Simulation summary

Calculations on Ba2O4Ti (#12) with PBE yield a ΔHf of -3.02 eV/atom. As measured, Ba2O4Ti (P21/c) has a formation enthalpy of -2243 kJ/mol.
Calculations on As2O3 (Pnn2) with r²SCAN+D4 yield a ΔHf of -1.12 eV/atom. Experiment gives As2O3 (monoclinic (claudetite), P21/c) a formation enthalpy of -654.8 kJ/mol (298 K).
Calculations on Br9Cr2Cs3 (#160) with PBE yield a ΔHf of -1.28 eV/atom.
With r2SCAN, we obtain for Ba2CdPb (Fm-3m) a ΔHf of -0.61 eV/atom.
Calculations on KO8S2Sc (#8) with PBE0 yield a ΔHf of -1.98 eV/atom.
Calculations on GeSb2Zr6 (#189) with PBE yield a ΔHf of -0.71 eV/atom.
With r²SCAN+U, we obtain for FMnO3Ta (#9) a ΔHf of -2.96 eV/atom.
With PBE, we obtain for Ge2Ni2Pr (#139) a ΔHf of -0.68 eV/atom.
With r²SCAN+rVV10, we obtain for CsCrS2 (Immm) a ΔHf of -1.15 eV/atom.
With r2SCAN, we obtain for cubic AgCl6Cs2Tl a ΔHf of -1.49 eV/atom.
With r2SCAN, we obtain for Na2Li2HgAs2 (P63/mmc) (no spin) a ΔHf of -0.53 eV/atom.
Calculations on monoclinic ZrO2 (P21/c) with PBEsol yield a ΔHf of -3.52 eV/atom. As measured, it has a formation enthalpy of -1100.6 kJ/mol (baddeleyite).
Calculations on NaF (R3m) with HSE06 yield a ΔHf of -2.80 eV/atom. In the lab, NaF (villiaumite, Fm-3m) shows a formation enthalpy of -573.6 kJ/mol, or -2.972 eV/atom (298 K).
With r2SCAN, we obtain for Cr2NiSe4 (#12) a ΔHf of -0.69 eV/atom.
Calculations on BCl2CsO3Zn2 (#155) with HSE06 yield a ΔHf of -1.98 eV/atom.
Calculations on Hg3S10Sr7 (#6) with r2SCAN yield a ΔHf of -1.74 eV/atom.
Calculations on BeF6LuRb (#11) with r2SCAN yield a ΔHf of -3.86 eV/atom.
Calculations on double perovskite NiO6ReSr2 with r²SCAN+U yield a ΔHf of -2.41 eV/atom.
With HSE06, we obtain for BS (#164) a ΔHf of -0.47 eV/atom.
With r2SCAN, we obtain for ClKO4 (#180) (treated as non-magnetic) a ΔHf of -0.71 eV/atom. Measurements on ClKO4 (Pnma) find a formation enthalpy of -432.75 kJ/mol (298 K).
With r2SCAN, we obtain for AlPt2Zn (#123) a ΔHf of -0.86 eV/atom.
Calculations on CaEuHN (#160) with r2SCAN yield a ΔHf of -0.93 eV/atom.
With r2SCAN, we obtain for Li3Ba2Mn3As5 (I-4m2) a ΔHf of -0.88 eV/atom.
Calculations on KMgH9C2O10 (#2) with PBE0 yield a ΔHf of -1.43 eV/atom.